Calculated properties

Compound  Symmetry  observed  Theory  Remark  Computed band gap [eV]
Sr5As3Cl  P63/mcm  -  HSE06 hybrid DFT  -  1.17
Ag2FeSiS4  Pmn2_1, #31  -  r2SCAN meta-GGA  -  0.98
Ag2MgSnTe4  I-42m  -  r2SCAN+rVV10  -  0.40
CALGO  I4mm, #107  CaGdAlO4 (I4/mmm): band gap = 4.5 eV (single crystal)  HSE06 hybrid DFT  -  4.98
K2Ni3Ge5O14  P-1, #2  -  r2SCAN+U  -  2.03
ScSbS3  P2_1/m, #11  -  HSE06 hybrid DFT  -  1.46
CoNbO4  C2/m, #12  -  r2SCAN meta-GGA  -  1.16
K2Hg3F8  C2/m, #12  -  r2SCAN meta-GGA  -  2.46
Sc3MoN4  I-43m  -  HSEsol  -  1.56
Ag2GaBS4  I-4  -  HSE06 hybrid DFT  -  2.88
PbTe3  P21/m  -  evGW0  -  0.65
indium gallium zinc oxide  R3m, #160  ZnInGaO4 (R-3m): band gap = 3.27 eV (powder, optical gap)  HSE06 hybrid DFT  -  3.01
CsSmCdTe3  Cmcm, #63  -  DD-r2SCANH  4f levels left out  2.59
CaY2Te4  Pnma  -  r2SCAN meta-GGA  -  0.98
MnFe2Co  I4/mmm, #139  -  r2SCAN meta-GGA  -  0.00
CaHf5O11  Cmcm  -  HSE06 hybrid DFT  -  5.73
Sc4Ga2O  I4/mmm, #139  -  DFT (PBEsol)  -  0.00
Ga5As3Se3  Pmm2, #25  Ga2.5As1.5Se1.5 (alloy, sphalerite, F-43m): band gap = 1.6 eV (conductivity and Hall vs temperature)  DD-r2SCANH with spin-orbit coupling  -  1.51
Sr3Ir2O7  P2/c, #13  Sr3Ir2O7 (Ruddlesden-Popper n=2, Ccce): band gap = 0.1 eV (single crystal, 10 K, reflectance and ellipsometry)  HSE06 hybrid DFT  -  1.34
γ-Na2BeF4  Pnma  -  HSE06 hybrid DFT  -  9.23
PtIn6Ge2O9  Fm-3m, #225  -  TASK  -  2.65
SrIr2P2  P3221  -  HSE06 hybrid DFT  -  0.62
CaMg(PO4)F  C2/c  -  HSE06 hybrid DFT  -  7.69
Lu2O2(O2)  C2/m, #12  -  DD-RSH-CAM with spin-orbit coupling  -  7.50
Y2AuTe  Cmcm  -  r2SCAN meta-GGA  -  0.00
yttrium fluoride  Pm-3m, #221  -  TASK  -  10.34
ordered Al2CSe0.5S0.5  I-4, #82  -  HSE06 hybrid DFT  -  2.28
ZnGa2GeN4  I-42m  ZnGa2GeN4 (alloy, P63mc): band gap = 3.02 eV  HSE06 hybrid DFT  -  3.04
beta′-AgZn  Pm-3m  AgZn (phase not stated): band gap = 0 eV (metallic, no gap)  r2SCAN meta-GGA  -  0.00
spinel ZnSc2O4  -  -  an optimally tuned hybrid with spin-orbit coupling  -  5.67
ZnSnAsP  I212121  -  r2SCAN+rVV10  -  0.79
Mg2GaSbN4  Pmn2_1, #31  -  DD-RSH-CAM with spin-orbit coupling  -  3.25